Task: estimate the DFT-HSE06 result for MgS2Se2Zn3 (P3m1, No. 156) (uniaxial strain ∥ [0001]: -0.75%).
Answer: calculated smallest direct gap 2.606 eV

As measured, ZrO2 (monoclinic, P21/c) has a smallest direct gap of 5.3 eV (electron energy loss spectroscopy).
Task: estimate the PBE+U result for cubic ZrO2 (Fm-3m).
Answer: calculated smallest direct gap 3.858 eV